crystal; space group; system; experiment; theory; volume per atom [Å^3/atom]
Au3Ga3S3Te2Se; P31m; -; -; HSE06+D3(BJ); 22.8
Nb; Fddd; at 9 GPa; Nb (Im-3m) at ambient pressure: volume 17.98 Å³/atom (diffraction); HISS; 17.4
V2Mo; I4/mmm; -; -; PBEsol; 13.6
Sn2HfTe6; C2/m; -; -; rVV10; 32.8
Nb3Mo; C2/m; -; -; r2SCAN; 17.4
ordered FrAuSe0.75S0.25; Imm2; -; -; PBEsol; 36.2
ZrTi2CuCd2; I4/mmm; -; -; r2SCAN; 18.2
Ti4Co7Ni; P2/m; at 5 GPa; -; CHGNet 0.3.0 (machine-learned potential); 11.9
GaAl2As3; C222_1; -; -; GFN1-xTB (tight binding); 22.4
α-nickel sulphide; P6_3/mmc; -; volume 13.71 Å³/atom (300 K, diffraction); r2SCAN; 13.2
K2CrO2; P-3m1; -; -; BLYP; 20.2
Ga5P4Sb; R3m; at 1.5 GPa; -; HISS+SOC; 21.2
MnAl5; P-62m; -; -; PET-OMat-S (machine-learned potential); 14.4
Sr2CoRuFe2Si4; C222; -; -; PBEsol; 16.5
Cd5OSe4; I-4m2; -; -; SevenNet-l3i5 (machine-learned potential); 26.7
LaZrBi; P4/nmm; -; -; r2SCAN; 29.6
ordered Ta0.25Nb0.75C; I4/mmm; -; -; r2SCAN; 11.2
Fe7Al2; P-3m1; -; -; PBEsol; 11.3
In2Ga4AlP7; Imm2; -2% uniaxial strain along [100]; -; GFN1-xTB (tight binding); 22.9
antiperovskite La3AlN; -; -; -; HSE06; 26.5
Sc2HfTe4; Cmmm; -; -; r2SCAN; 28.1
AlB3As4; R3m; at 8 GPa; -; r2SCAN; 14.9
HfZrSn2S8; I-4m2; -; -; GAM; 24.1
In4AlGaN6; Pm; -; -; SevenNet-0 (machine-learned potential); 14.4
In4AlAs5; R3m; -; -; PET-OMAD-S (machine-learned potential); 27.1
Y2AsBi; P4/nmm; -; -; HSE06; 32.0
ordered MgCd1.5Zn0.5Sc; P-4m2; -; -; HSE12s; 20.6
SbAsS2F2; Pmn2_1; -; -; HSE06+D3(BJ); 17.0
MgTiRuIr; F-43m; -2% biaxial strain in the (111) plane; -; r2SCAN+rVV10; 14.2
elemental tin (Sn); Fmmm; -; Sn (I41/amd): volume 27.06 Å³/atom (298 K, diffraction); PBEsol; 26.3
magnesium monosulfide (MgS); P3m1; -; MgS (Fm-3m): volume 17.61 Å³/atom (diffraction); r2SCAN+D3(BJ)+SOC; 22.3
YAgTe2; P-421m; -; -; r2SCAN; 29.9